Calculations on AgCd2TlS4 (I-42m) with hybrid DFT (HSE06) yield a volume per atom of 25.7 Å³ per atom.
With DFT (PBEsol), we obtain for Ta4WC5 (I4/mmm) a volume per atom of 10.8 Å³ per atom.
With DFT (r2SCAN), we obtain for MnFe3Pt4Ni5 (Cm) a volume per atom of 12.8 Å³ per atom.
With DFT (PBEsol), we obtain for TlAuI6 (C2/m) a volume per atom of 38.3 Å³ per atom.
With rev-vdW-DF2, we obtain for Pb6Se2SBr6 (C2/m) (remark: doubtful: it relaxed to a cell whose proportions differ from the given one's by over 8%) a volume per atom of 32.5 Å³ per atom.
Calculations on tin dioxide (SnO2) (Pnma) with hybrid DFT (HSE06) yield a volume per atom of 13.6 Å³ per atom. Experimentally, SnO2 (P42/mnm) has a volume of 11.92 Å³/atom (diffraction).
Calculations on SrLaCoH6 (F-43m) with DFT (PBEsol) yield a volume per atom of 10.7 Å³ per atom.
Calculations on La2CoSiGe (Cm) with DFT (PBEsol) yield a volume per atom of 21.9 Å³ per atom.